DFT results

Formula	Symmetry	System	measured	Theory	Remark	Result
Cs2PtC2	P-3m1	[0001] axis strained uniaxially by +4.5%	unstrained Cs2PtC2 (P-3m1): volume 28.71 Å³/atom (diffraction)	SCAN	-	average volume per atom 30 Å³ per atom
RbC8	P6/mmm	-	-	DFT (PBE)	-	average volume per atom 14 Å³ per atom
In2AlP2As	P3m1	-	-	r2SCAN meta-GGA	doubtful	average electronic part of the relative permittivity 9.306; zero-frequency electronic refractive index (directional average) 3.050
LaCuOSe	P4/nmm	on the lattice of LaCuOTe	unstrained LaCuOSe (P4/nmm): band gap 2.8 eV (direct)	GW (G₀W₀@PBE)	-	calculated E_gap 1.5 eV
Ga3AlAs4	Pmm2	(100) biaxial strain, ε = +1%	-	DFT (PBE)	-	average volume per atom 24 Å³ per atom
W6MoN7	P-6m2	(11-20) biaxial strain, ε_∥ = +3%, ε_⊥ = 0	-	DFT (PBEsol)	-	mean distance to the closest neighbouring atom 2.200 Å; smallest first-neighbour distance of nitrogen 2.156 Å; distance from N to its farthest first-shell neighbor 2.380 Å
4H-SiC	-	-	electron mass 0.4 m_e (4H, per valley with 3 valleys, used for Richardson constant on (0001))	PBE+D3	-	effective mass of electrons 0.36 m₀
PtAl2	P4/mmm	-	PtAl2 (Fm-3m): volume 17.20 Å³/atom (diffraction)	MS2	-	average volume per atom 17 Å³ per atom